Simulation summary

formula & space group & system & theory & remark & ω$_{max}$(Γ) [1/cm] & lab value \\
\hline
CuAu-ordered In$_{0.5}$Ga$_{0.5}$P & - & - & DFT-PBEsol & without LO-TO splitting & 337 & In0.5Ga0.5P (alloy, F-43m): highest zone-centre phonon = 372 cm⁻¹ (infrared transmission) \\
rock-salt NaBr & Fm$\bar{3}$m & - & PET-OMat-S+D3(BJ) (machine-learned potential) & without LO-TO splitting & 147 & NaBr (Fm-3m): highest zone-centre phonon = 135 cm⁻¹ (film, far-infrared transmission) \\
Cr3Si-type Nb$_{3}$Sb & - & (001) biaxial strain, ε = -2.4% & CHGNet 0.3.0 (machine-learned potential) & without LO-TO splitting & 206 & unstrained Nb3Sb (Pm-3n): highest zone-centre phonon = 257 cm⁻¹ (single crystal, 283 K, Raman scattering) \\
CuAl$_{5}$ & P$\bar{3}$m1 & - & DFT-r2SCAN & without LO-TO splitting & 343 & - \\
fluorite-type PtIn$_{2}$ & - & (001) biaxial strain, ε = -2% & DFT-r2SCAN & without LO-TO splitting & 147 & - \\
B2 NiMn & - & (001) biaxial strain, ε = +2% & DFT-PBE & without LO-TO splitting & 240 & - \\
LiLaMo$_{2}$O$_{8}$ & I$\bar{4}$ & - & SevenNet-0 (machine-learned potential) & without LO-TO splitting & 841 & - \\
hcp Ag & P6$_{3}$/mmc & (0001) biaxial strain, ε = +1.5% & PBE+D3(BJ) & without LO-TO splitting & 184 & - \\
rutile SnO$_{2}$ & - & +2% axial strain along [001] at fixed cross-section & DFT (LDA) & without LO-TO splitting & 720 & unstrained SnO2 (rutile, P42/mnm): highest zone-centre phonon = 779.2 cm⁻¹ (powder, Raman) \\
CaF2-type NiSi$_{2}$ & - & - & DFT-PBE & without LO-TO splitting & 312 & - \\
GeTiO3 & Pm-3m & - & DFT-PBEsol & without LO-TO splitting & 576 & - \\
Y$_{2}$PtZn & P4/mmm & (001) biaxial strain, ε = +1% & DFT-r2SCAN & without LO-TO splitting & 189 & - \\
HfSnS$_{2}$Se$_{2}$ & P2/m & - & PET-OMat-S+D3(BJ) (machine-learned potential) & without LO-TO splitting & 307 & - \\
WGeSi & I4mm & - & DFT-PBEsol & without LO-TO splitting & 375 & - \\
zinc-blende BP & F$\bar{4}$3m & (001) biaxial strain, ε = -3% & DFT (LDA) & without LO-TO splitting & 866 & unstrained BP (zinc blende, F-43m): highest zone-centre phonon = 794 cm⁻¹ (300 K, Raman scattering) \\
2H-WS$_{2}$ & - & - & rVV10 & without LO-TO splitting & 418 & highest zone-centre phonon = 438 cm⁻¹ (at 300 K, by infrared reflectance, on a pressed pellet) \\
Ba$_{2}$NbZrO$_{6}$ & P4/mmm & - & DFT-PBEsol & without LO-TO splitting & 648 & - \\
ordered In$_{0.5}$Al$_{0.5}$N & P3m1 & (0001) biaxial strain, ε = -1% & DFT (LDA) & without LO-TO splitting & 731 & - \\
hcp Hf & P6$_{3}$/mmc & - & MACE-MPA-0 (machine-learned potential) & without LO-TO splitting & 69 & - \\
ScCuSTe & Pmm2 & ε_[001] = -3%, uniaxial & DFT-r2SCAN & without LO-TO splitting & 369 & - \\
ordered Ge$_{0.5}$Si$_{0.5}$O$_{2}$ & Cmmm & (100)-plane biaxial strain: +2%, cell clamped out of plane & DFT-PBEsol & without LO-TO splitting & 827 & - \\
K2NiF4-type Ca$_{2}$SiO$_{4}$ & - & (110)-plane biaxial strain: +2%, cell clamped out of plane & DFT-PBEsol & without LO-TO splitting & 709 & - \\
K$_{2}$As$_{2}$SnS$_{6}$ & P$\bar{3}$ & - & DFT-PBEsol & without LO-TO splitting & 387 & - \\
HgTe & F$\bar{4}$3m & fixed CdTe cell & DFT (LDA) & without LO-TO splitting & 125 & HgTe (zinc blende, F-43m): highest zone-centre phonon = 116 cm⁻¹ (film, 1.5 K, resonant Raman scattering) \\